{"compound": "NiAl", "space_group": "C2/m", "method": "PBEsol", "longitudinal speed of sound in a polycrystal [km/s]": 6.707, "transverse speed of sound in a polycrystal [km/s]": 3.613, "elastic Debye temperature [K]": 525.4}
{"compound": "TeO3", "space_group": "R-3c", "system": "at 8 GPa", "method": "r2SCAN", "change in volume [%]": -6.227}
{"compound": "barium orthovanadate (Ba₃V₂O₈)", "space_group": "R3̄m, no. 166", "method": "PBEsol", "lowest optical phonon at the zone centre (negative if imaginary) [cm⁻¹]": 29.17, "mean electronic relative permittivity": 4.032, "long-wavelength refractive index (mean over directions)": 2.008, "birefringence (extraordinary less ordinary index)": 0.013}
{"compound": "BaMgGe", "space_group": "P4/nmm, no. 129", "method": "HSE06", "volume [Å³/atom]": 29, "measured": "volume = 28.42 Å³/atom (diffraction)"}
{"compound": "TaCo₂Al", "space_group": "P4/mmm, no. 123", "method": "PBEsol", "elastic constant C13 [GPa]": 163.5, "elastic constant C33 [GPa]": 325.0, "elastic constant C44 [GPa]": 124.8, "Poisson's ratio (Hill average)": 0.302, "longitudinal speed of sound in a polycrystal [km/s]": 5.672, "transverse speed of sound in a polycrystal [km/s]": 3.019}
{"compound": "Ti₃SnO₈", "space_group": "Immm, no. 71", "method": "HSE12s", "volume [Å³/atom]": 11}
{"compound": "La2OS2", "space_group": "P4/nmm", "method": "TASK", "electron effective mass [m_e]": 0.51}
{"compound": "Ru2CuAl", "space_group": "Pmmm", "method": "MACE-MPA-0 (machine-learned potential)", "remark": "without LO-TO splitting", "highest zone-center phonon [cm-1]": 290}